We ran LDA on AgScF<sub>4</sub> in R-3m, No. 166 (at the lattice parameters of NaScF<sub>4</sub>) and found that its mean electron mass is 0.57 electron masses.
We ran PBE on Cd<sub>2</sub>ZnTe<sub>3</sub> in I-4m2, No. 119 (under biaxial strain of -3% in the (001) plane, other dimensions fixed) (remark: doubtful) and found that its energy relative to the unstrained cell is 17.50 meV/atom.
We ran MACE-MPA-0 (machine-learned potential) on Pb2ZrNbO6 in P4mm and found that its elastic constant C44 is 21.01 GPa.
We ran PBEsol on ordered Ge<sub>1.5</sub>Si<sub>1.5</sub>N<sub>4</sub> in C2, No. 5 (biaxially strained by -1.5% in the (001) plane) and found that its energy relative to the unstrained cell is 7.443 meV/atom and its mean in-plane stress, positive in tension is -7.571 GPa.
When Sb<sub>2</sub>STe<sub>2</sub> in R3m, No. 160 is calculated with HSE06@PBE, the calculated band gap is 0.64 eV.
When GaAl3P2As2 in Pm (+1.6% uniaxial strain along [001]) is calculated with GFN1-xTB (tight binding), the volume is 21.9 Å³ per atom.
We ran PBE on Sc<sub>2</sub>InGaO<sub>6</sub> in R3, No. 146 (biaxially strained by +1.5% in the (0001) plane) and found that its calculated band gap is 2.97 eV.
We ran PBE on Cu2MgSnS4 in I-4 and found that its volume is 21.2 Å³ per atom.
We ran PBEsol on marcasite-type ruthenium diantimonide (biaxially strained by +2% in the (001) plane) and found that its lowest optical phonon at the zone centre (negative if imaginary) is 86.00 cm⁻¹.
When SnSi4 in R3m (+2.4% biaxial strain in the (0001) plane) is calculated with PBE (remark: doubtful: the gap is so narrow that the bands may be crossed or inverted), the calculated band gap is 0.10 eV.
When Pt<sub>3</sub>Zn<sub>3</sub>Sn<sub>2</sub> in R3m, No. 160 is calculated with PET-OMAD-S (machine-learned potential) (remark: without LO-TO splitting), the top optical phonon is 218 cm⁻¹.
We ran r²SCAN on Mg2Cu in P6222 (+1% uniaxial strain along [1-100]) and found that its lattice constant a is 5.255 Å, its lattice constant c is 13.45 Å, its density is 3.496 g/cm³, its mean distance to the nearest neighbour is 2.677 Å, its shortest distance from Cu to its first shell of neighbours is 2.602 Å and its longest distance from Cu to its first shell of neighbours is 2.726 Å.
We ran PW91 on SiO<sub>2</sub> (silicon(IV) oxide) in C2/c, No. 15 (-0.8% uniaxial deformation along [001]) and found that its mean electron mass is 0.55 electron masses. In experiments on SiO2 (amorphous), the electron mass is 0.5 m_e (film, tunnelling effective mass, thermally grown thin oxide, Fowler-Nordheim tunnelling).
When CsRbMgSe<sub>2</sub> in P-4m2, No. 115 is calculated with PBEsol, the energy of formation is -0.82 eV per atom.
When calcite-type nickelous carbonate is calculated with PBE+U, the volume is 9.3 Å³ per atom. Measurements on it find a volume of 8.98 Å³/atom (diffraction).
We ran PBE on cubic double perovskite barium iron molybdenum oxide (under 6 GPa) and found that its density of states within about 0.2 eV of the Fermi level is 0.198 states/eV per atom, its spin polarisation near the Fermi level is -100 % and its largest spin moment on one atom is 3.705 μB. Measurements on Ba2FeMoO6 (Fm-3m) at ambient pressure find an ordered moment of 4.1 μB (for Fe, 10 K, neutron powder diffraction).
We ran PBE+D3(BJ) on CaIn<sub>2</sub>Si<sub>2</sub> in P4mm, No. 99 and found that its volume is 27.4 Å³ per atom.
We ran SevenNet-0 (machine-learned potential) on ordered In<sub>0.4</sub>Al<sub>0.6</sub>As in R3m, No. 160 and found that its volume is 25.9 Å³ per atom.
When PbZrO<sub>3</sub> (lead(II) zirconate) in P4mm, No. 99 is calculated with PBEsol, the mean distance to the nearest neighbour is 2.134 Å, the lattice constant a is 4.117 Å and the mean distance from the Zr site to its 5 nearest neighbours is 2.063 Å.
When HfTiSiGe in Pmm2, No. 25 is calculated with MACE-MPA-0 (machine-learned potential) (remark: doubtful; without LO-TO splitting), the top optical phonon is 319 cm⁻¹.
When CoNi<sub>3</sub>Ge<sub>2</sub>Si<sub>2</sub> in Pm, No. 6 is calculated with SevenNet-0 (machine-learned potential), the energy of formation is -0.41 eV per atom.
We ran GLLB-SC on Ge8SSe7 in Cm (-2.25% uniaxial strain along [010], other dimensions held) (remark: doubtful) and found that its hole mass (harmonic mean over directions) is 0.404 m_e.
When ZrSnSe4 in Cmmm is calculated with r²SCAN, the lattice constant a is 9.006 Å, the lattice constant b is 9.155 Å, the lattice constant c is 3.943 Å, the density is 5.372 g/cm³, the mean distance to the nearest neighbour is 2.654 Å and the shortest distance from Se to its first shell of neighbours is 2.652 Å.
We ran LDA on Li<sub>2</sub>TaSbO<sub>6</sub> in R-3, No. 148 and found that its mean electron mass is 0.64 electron masses.